- Y2ScN3 (P-3m1): r²SCANh theoretical band gap 1.01 eV
- TaNi4Be (P4/nmm): r²SCAN theoretical band gap 0.00 eV
- SrAu2SnSe4 (I222): HSE06 theoretical band gap 1.26 eV
- TaNbO5 (Pnma): r²SCANh theoretical band gap 3.81 eV
- Cs3K9B24O40Br4 (Cm): HSE06 theoretical band gap 6.39 eV
- KInGe4Se10 (I-4): HSE06 theoretical band gap 2.61 eV
- Sr4GeTe2 (I-42d): r²SCANh theoretical band gap 1.73 eV
- CaSn3Te4 (I-43m): HSE06 theoretical band gap 1.13 eV
- HgCdTi2O6 (R3): HSE06 theoretical band gap 3.56 eV
- Y5TaWO12 (P-1): G0W0 with spin-orbit coupling theoretical band gap 2.01 eV
- Ti6Mo2N7 (P4/mmm): r²SCAN theoretical band gap 0.00 eV
- magnesium pyroarsenate (P2_1/c): HSE06 theoretical band gap 5.40 eV
- RbKNaTlF6 (P-1): HSEsol theoretical band gap 5.66 eV
- Ba3V6O17(O2) (P1): r²SCAN theoretical band gap 1.95 eV
- CaYZnSbO6 (Pc): HSE06 theoretical band gap 4.68 eV
- Zn7Be24GeTe32 (P-43m): r²SCANh theoretical band gap 1.68 eV
- La2NF (Fd-3m): r²SCAN theoretical band gap 0.00 eV
- KPa2P3 (P-3m1): r²SCAN theoretical band gap 0.00 eV
- CdZn4Se5 (I-4): HSE06 theoretical band gap 2.18 eV [lab value: Cd0.2Zn0.8Se (alloy, zincblende, F-43m): band gap = 2.37 eV (film, 300 K, spectroscopic ellipsometry)]
- La3AlO6 (Cmc21): HSE06 theoretical band gap 5.82 eV
- LiBiSe2 (R-3m): HSE06 with spin-orbit coupling theoretical band gap 0.76 eV
- Y6AlGe2S14 (P3): HSE06 theoretical band gap 1.93 eV
- IrAsTe (P2_13): DD-r²SCANH with spin-orbit coupling theoretical band gap 1.27 eV
- MgFeSi2N4 (P2_1): HSE06 theoretical band gap 3.68 eV